DFT results

HSE06+D3(BJ) predicts that the monoclinic ordered GaAs0.25Sb0.75(010) surface [Cm, #8] (4.3 Å film) has a conduction band minimum below the vacuum level of 3.64 eV. vdW-DF2 gives the (11-20) surface of KCaCO3F [P-6m2] (7.7 Å film) a conduction band minimum below the vacuum level of 2.12 eV. GGA-PBEsol predicts that the orthorhombic TaNbAsP(010) surface [Imm2, #44] (3.4 Å film) has a conduction band minimum below the vacuum level of 4.83 eV. GGA-PBE predicts that the 4H-Ge(0001) surface (6.7 Å film, hydrogen-capped) has a conduction band minimum below the vacuum level of 4.05 eV. r²SCAN+D4 predicts that the rhombohedral SbAs(11-20) surface [R3m, #160] (10.1 Å film) has a conduction band minimum below the vacuum level of 4.57 eV. LDA gives the wurtzite InN(10-10) surface (6.1 Å film) a conduction band minimum below the vacuum level of 4.65 eV. As measured, InN (P63mc) has an electron affinity of 5.8 eV (approximate value). rev-vdW-DF2 gives a freestanding sheet of hexagonal GeC [P63/mmc, #194] (3 layers) a conduction band minimum below the vacuum level of 4.33 eV. HSE06@PBE gives the orthorhombic LiGaS2(010) surface (7.9 Å film) a conduction band minimum below the vacuum level of 3.09 eV. rev-vdW-DF2 gives a freestanding sheet of rhombohedral CrBr3 (2 layers) a conduction band minimum below the vacuum level of 4.91 eV. revPBE+D3(BJ) predicts that the (110) surface of chalcopyrite MgSnAs2 [I-42d] (6.5 Å film) has a conduction band minimum below the vacuum level of 4.49 eV. HSE gives a neutral zinc vacancy defect (Vac_{Zn}) (3-fold site) in a sheet of Zn2PI (36-atom cell) (remark: doubtful) a conduction band minimum below the vacuum level of 3.88 eV. LDA gives a (110) film of PbS (about 8 Å thick) a conduction band minimum below the vacuum level of 3.68 eV. GGA-PBE gives the rhombohedral ordered Cd0.5Zn0.5Se(11-20) surface [R3m, #160] (16.8 Å film) a conduction band minimum below the vacuum level of 4.48 eV. HSE03 gives a neutral bismuth antisite on the scandium site (Bi_{Sc}) in a sheet of ScGeBiTe4 (28-atom cell) (remark: doubtful) a conduction band minimum below the vacuum level of 4.64 eV. r²SCAN gives the rhombohedral In2NAs(11-20) surface [R3m, #160] (3.9 Å film) a conduction band minimum below the vacuum level of 3.82 eV. HSE06@PBE predicts that the (001) surface of Ge2Si [Cmcm] (6.6 Å film, hydrogen-capped) has a conduction band minimum below the vacuum level of 3.51 eV. LDA gives the tetragonal ordered Sc0.8Al0.2N(110) surface [I4/mmm, #139] (6.7 Å film) a conduction band minimum below the vacuum level of 3.27 eV. TPSS gives the trigonal Cd3Se2Te(11-20) surface [P3m1, #156] (4.4 Å film) a conduction band minimum below the vacuum level of 3.49 eV. GGA-PBEsol predicts that the (11-20) surface of Li2CuAlAs2 [R3m] (8.3 Å film) has a conduction band minimum below the vacuum level of 3.44 eV. optB88-vdW predicts that a freestanding sheet of trigonal PtPBr [P3m1, #156] (1 layer) (remark: doubtful) has a conduction band minimum below the vacuum level of 4.56 eV. PBE0@PBE predicts that a freestanding sheet of trigonal HfSSe [P-3m1, #164] (4 layers) has a conduction band minimum below the vacuum level of 4.48 eV. vdW-DF-cx predicts that the rutile SnO2(001) surface (8.0 Å film) has a conduction band minimum below the vacuum level of 5.96 eV. Experiment gives SnO2 (P42/mnm) an electron affinity of 4.8 eV. HSE gives the rhombohedral ordered Mg0.5Zn0.5O(11-20) surface [R-3m, #166] (4.6 Å film) a conduction band minimum below the vacuum level of 3.65 eV. HSE gives a freestanding sheet of 3R-MoS2 (4 layers) (remark: doubtful) a conduction band minimum below the vacuum level of 4.02 eV. Experimentally, MoS2 (P63/mmc) has an electron affinity of 4 eV. r²SCAN predicts that the double perovskite Sr2MgWO6(100) surface [I4/m, #87] (5.6 Å film) has a conduction band minimum below the vacuum level of 2.06 eV. HSE predicts that the trigonal MgHg2S2Se(11-20) surface [P3m1, #156] (8.4 Å film) has a conduction band minimum below the vacuum level of 4.19 eV. GGA-PBE gives the zinc-blende AlSb(110) surface (8.7 Å film) a conduction band minimum below the vacuum level of 3.88 eV. Measurements on the (110) surface of AlSb (F-43m) find an electron affinity of 3.6 eV ((110) face, photoelectric threshold minus the band gap). PBE+D3(BJ) predicts that the (11-20) surface of wurtzite GaAs [P63mc] (4.1 Å film) has a conduction band minimum below the vacuum level of 3.69 eV. Experiment gives GaAs (cubic, F-43m) an electron affinity of 4.07 eV. HSE predicts that the tetragonal Li2MgZrO4(100) surface [I-4m2, #119] (6.3 Å film) has a conduction band minimum below the vacuum level of 1.52 eV. GGA-PBEsol gives the orthorhombic ordered Sn0.5Ge0.5O2(100) surface [Pmn21, #31] (6.1 Å film) a conduction band minimum below the vacuum level of 6.30 eV. GGA-PBEsol predicts that the rhombohedral Al2NP(11-20) surface [R3m, #160] (10.3 Å film) has a conduction band minimum below the vacuum level of 4.15 eV. GGA-PBE predicts that a film with its surfaces parallel to the (001) planes of HfO2 (about 13 Å thick) has a conduction band minimum below the vacuum level of 2.35 eV.